Formula & Symmetry & Case & Method & Remark & Result \\
\hline
CNTi$_4$ & R$\bar{3}$m, no. 166 & - & r2SCAN & - & net magnetization 0.00 Bohr magnetons per atom \\
B$_8$F$_{31}$FeGa$_8$ (010) surface & P1, no. 1 & - & r2SCAN & perhaps lowered by a distortion & E$_{surf}$ 0.18 J m⁻² \\
Ag2AlBS4 & I-4 & - & r²SCAN+rVV10 & - & net magnetization 0.00 Bohr magnetons per atom \\
Li3TcN3 & P21/c & interstitial H & the study of a defect (r²SCAN, against HSE06's band edges) & - & energy of formation of the defect with the Fermi energy at the gap centre, in the growth limit that favours it 0.71 eV; formation energy of H_i⁺ at the VBM -0.44 eV \\
B$_2$InO$_6$Sc & R$\bar{3}$, no. 148 & - & r2SCAN & - & volume per atom 10.2 Å3/atom \\
BrF$_2$Gd & R$\bar{3}$m, no. 166 & - & an estimate of Ce³⁺'s light (r²SCAN+U ΔSCF and a learned potential's force constants, scaled to measurement) & - & estimated Ce³⁺ 5d–4f photoluminescence (PL) energy 4.25 eV \\
LiAlTe2 & I-42d & - & HSE06+D3 & - & net magnetization 0.00 Bohr magnetons per atom \\
Bi$_3$BrLa$_4$ & I4/mmm, no. 139 & - & r²SCAN+rVV10 & - & crystal density 7.55 g/cm^3; ΔE vs. competing phases 27 meV per atom; cohesive energy of the solid 4.63 eV/atom; electronic DOS g(E$_F$) 0.45 per eV per atom \\
O$_5$TiY$_2$ & Cmc2$_1$, no. 36 & - & r2SCAN & - & net magnetization 0.00 Bohr magnetons per atom \\
UCo2Ge2 & I4/mmm & - & r2SCAN & - & net magnetization 0.06 Bohr magnetons per atom \\
Ge$_3$Ir$_2$Sc$_3$ (010) surface & Cmcm, no. 63 & - & r2SCAN & - & E$_{vac}$ − E$_F$ 3.55 eV \\
CuHgSe$_2$ & I$\bar{4}$2d, no. 122 & - & r²SCAN+rVV10 & - & net magnetization 0.00 Bohr magnetons per atom \\